When BiCu2LaO2Te2 [Cmm2] is calculated with DFT (r2SCAN), the formation energy from the elements is -1.37 eV/atom.

We ran DFT (r2SCAN) on PdPt2SbTe [P21/m] (on the lattice of PdPt2AsTe) and found that its average nearest-neighbor distance ⟨d_NN⟩ is 2.571 Å and its Sb-site bond length averaged over the 7 nearest neighbours is 2.744 Å.

When Ni2PdPt3Fe6 [P4/mmm] is calculated with DFT (PBEsol) (remark: without LO-TO splitting), the highest phonon wavenumber at q = 0 (without LO–TO splitting) is 281 cm⁻¹.

We ran SCAN on W2TiTa [Fm-3m] (remark: doubtful: it includes the strain energy of another functional's geometry) and found that its formation energy from the elements is 0.00 eV/atom.

When PdIrMnTi [P4_2/mmc] is calculated with PET-OMat-S (machine-learned potential), the bulk modulus B is 151 GPa.

We ran HSE06+D3(BJ) on C4H5F2NO2 [P2_1/c] (at 3 GPa) and found that its calculated minimum vertical band gap is 7.230 eV.

We ran DFT (PBEsol) on Al2CuCo3 [Cm] and found that its magnetic moment is 0.46 μ_B/atom.

We ran hybrid DFT (HSE06) on CdZn2Se2Te [P3m1] (on the lattice of MgZn2Se2Te) and found that its average nearest-neighbor distance ⟨d_NN⟩ is 2.529 Å and its Cd-site bond length averaged over the 4 nearest neighbours is 2.656 Å.

When GaSCl [R3m] is calculated with HSE06+D3, the stiffness matrix element C33 is 21.14 GPa, the stiffness matrix element C44 is 3.85 GPa and the polycrystalline Poisson's ratio ν (Hill average) is 0.260.

When Na2TlCl5 [I4mm] is calculated with hybrid DFT (HSE06), the theoretical density is 2.073 g/cm³, the average nearest-neighbor distance ⟨d_NN⟩ is 2.572 Å and the unit-cell parameter a is 7.546 Å.

We ran DFT-LDA on SnIn4Te4 [Pa-3] and found that its effective mass of electrons is 0.08 m_e.

When MgH2 (P42/mnm) is measured, the volume is 10.27 Å³/atom (diffraction). When gamma-MgH2 [Pbcn] is calculated with hybrid DFT (HSE06), the average volume per atom is 9.8 Å³ per atom.

When In4GeTe3 [I4/mmm] is calculated with MS-PBEl, the density of states N(E) averaged over approximately E_F ± 0.2 eV is 0.339 states/eV per atom.

We ran DFT-LDA on Ti2NbMoSi4 [Pmmm] and found that its density of states N(E) averaged over approximately E_F ± 0.2 eV is 0.542 states/eV per atom.

We ran DFT (PBEsol) on HfTa2Fe3 [P4/mmm] and found that its density of states N(E) averaged over approximately E_F ± 0.2 eV is 0.744 states/eV per atom, its spin polarisation in the vicinity of the Fermi level is 66.88 %, its maximum site-projected spin moment is 0.970 Bohr magnetons, its MAE (positive for easy axis) is 0.041 meV/atom, its magnetocrystalline anisotropy energy density (positive for an easy axis) is 0.466 MJ/m³ and its orbital part of the moment on the most strongly magnetic element is 0.025 Bohr magnetons.

When Al3B3Sb4As2 [P3m1] (-0.8% biaxial strain in the (0001) plane) is calculated with DFT (r2SCAN), the ε_⊥ (normal to the (0001) plane) is 0.314 %.

We ran SevenNet-0 (machine-learned potential) on La2Si2O7 [C2/m] and found that its formation energy from the elements is -3.24 eV/atom.

We ran DFT (PBEsol) on NiCo4Rh [P3m1] and found that its density of states N(E) averaged over approximately E_F ± 0.2 eV is 1.076 states/eV per atom, its spin polarisation in the vicinity of the Fermi level is -41.34 %, its maximum site-projected spin moment is 1.778 Bohr magnetons and its orbital part of the moment on the most strongly magnetic element is 0.078 Bohr magnetons.

When ScRb2SbSe4 [P2/m] is calculated with DFT (PBEsol) (remark: doubtful), the hole conductivity effective mass (directional harmonic mean) is 0.497 m_e.

We ran DFT (r2SCAN) on Zn2Ir3 [R-3m] and found that its theoretical density is 16.80 g/cm³, its average nearest-neighbor distance ⟨d_NN⟩ is 2.650 Å, its unit-cell parameter a is 2.749 Å, its unit cell dimension c is 32.06 Å and its Zn-site bond length averaged over the 12 nearest neighbours is 2.700 Å.

When SrS3 [Aea2] (+2.4% biaxial strain in the (001) plane) is calculated with GLLB-SC, the calculated minimum vertical band gap is 2.326 eV.

We ran PET-OMAD-S (machine-learned potential) on Rh10SnGe5 [Pm] and found that its formation energy from the elements is -0.51 eV/atom.

When SnCu2Zr [P6_3/mmc] is calculated with DFT (r2SCAN), the formation energy from the elements is -0.31 eV/atom.

When CoCu2Ti4 [R-3m] is calculated with SevenNet-0 (machine-learned potential), the lowest zone-center optical phonon frequency (negative if imaginary) is 52.49 cm⁻¹.